DFT results

In experiments on CaAuBi (F-43m), the volume is 26.80 Å³/atom (diffraction). Calculations on CaAuBi (space group F-43m) with r²SCAN yield a V/N of 27.5 Å^3/atom.

With r²SCAN, we obtain for Zr4Ti2NbBi (space group Amm2) a V/N of 21.2 Å^3/atom.

Calculations on TiWO4 (space group Pnc2) with r²SCAN yield a V/N of 10.8 Å^3/atom.

Experiment gives SnO2 (P42/mnm) a volume of 11.97 Å³/atom (diffraction). Calculations on scrutinyite-type tin(IV) oxide with rigid-ion Morse (force field) yield a V/N of 11.8 Å^3/atom.

With MACE-MPA-0 (machine-learned potential), we obtain for Ba3Mg6Pt3AgAu2 (space group Fmm2) a V/N of 24.7 Å^3/atom.

Calculations on Ta2Mo2C3 (space group C2/m) with GGA-PBEsol yield a V/N of 11.7 Å^3/atom.

With HSE, we obtain for Cs5HF4 (space group I4/m) a V/N of 28.6 Å^3/atom.

With PET-OMat-S (machine-learned potential), we obtain for InGa4P4Sb (space group Cm) a V/N of 23.6 Å^3/atom.

With r²SCAN, we obtain for SbAs3N4O4 (space group P1) a V/N of 16.1 Å^3/atom.

With HSE, we obtain for ScMnSi (space group Pnma) a V/N of 17.5 Å^3/atom.

With MACE-MPA-0 (machine-learned potential), we obtain for Co2Cu5Al (space group Pmm2) a V/N of 11.8 Å^3/atom.

In the lab, SmRhO3 (Pnma) shows a volume of 11.81 Å³/atom (294 K, diffraction). Calculations on SmRhO3 (space group Pnma) with GGA-PBEsol yield a V/N of 11.6 Å^3/atom.

Calculations on CsHO (space group Cmc21) with PET-MAD-S 1.6 (machine-learned potential) yield a V/N of 18.3 Å^3/atom.

With vdW-DF, we obtain for ordered In0.875Ga0.125Se (space group R3m) a V/N of 33.1 Å^3/atom.

With SCAN+rVV10, we obtain for Ba3Si2GeO9 (space group R-3m) a V/N of 12.1 Å^3/atom.

Calculations on Ca2GaAl2 (space group C2/m) with GGA-PBEsol yield a V/N of 23.5 Å^3/atom.

Calculations on CoPd2 (space group Immm) with BEEF-vdW yield a V/N of 14.4 Å^3/atom.

Calculations on LaNiGe (space group P4/nmm) with GGA-PBEsol yield a V/N of 20.1 Å^3/atom.

Calculations on MgZrPt2 (space group Cmcm) with BEEF-vdW yield a V/N of 18.4 Å^3/atom.

With BEEF-vdW, we obtain for Cs3Rb2AuSb2 (space group R-3m) a V/N of 46.7 Å^3/atom.

With GGA-PBEsol, we obtain for Ag2CuNTe4 (space group P-421m) a V/N of 24.7 Å^3/atom.

Calculations on CaScPt2Al (space group I-4m2) with PET-MAD-S 1.6 (machine-learned potential) yield a V/N of 20.5 Å^3/atom.

Calculations on Sc6CuAuAl4 (space group I4/mmm) with HSE yield a V/N of 19.0 Å^3/atom.

With r²SCAN, we obtain for CaPtAl3 (space group Fmm2) a V/N of 19.6 Å^3/atom.

Calculations on ordered Sr2CuO2Br0.5Cl0.5I (space group Amm2) with SevenNet-0 (machine-learned potential) yield a V/N of 22.8 Å^3/atom.

With GGA-PBEsol, we obtain for TiMo (space group Pmmn) a V/N of 15.7 Å^3/atom.

Calculations on RhCoAl2 (space group P4/mmm) with r²SCAN (remark: doubtful) yield a V/N of 12.4 Å^3/atom.

With PET-OMAD-S (machine-learned potential), we obtain for Ba4Pt4Ga6SnPb (space group P1) a V/N of 24.0 Å^3/atom.

Calculations on NiCu2Al2 (space group Cm) with EAM (force field) yield a V/N of 13.9 Å^3/atom.

With r²SCAN, we obtain for CaNi3Cu2 (space group Cmmm) a V/N of 13.8 Å^3/atom.

When InP (F-43m) is measured, the volume is 25.41 Å³/atom (diffraction). Calculations on rock-salt InP (space group Fm-3m) with HSE yield a V/N of 20.6 Å^3/atom.

With r²SCAN, we obtain for Mn2FePdCoNi (space group I4mm) a V/N of 12.9 Å^3/atom.